formula; method; result; lab value
α-divanadium pentoxide; HSE06; "calculated least direct gap 3.63 eV; calculated band gap with spin-orbit coupling 3.26 eV"; smallest direct gap 2.3 eV (powder, diffuse reflectance), band gap 2.2 eV
L21 AlCuAu₂; r2SCAN; "interband ε2 (3 eV) 12; interband ε2 (5 eV) 4.6"; -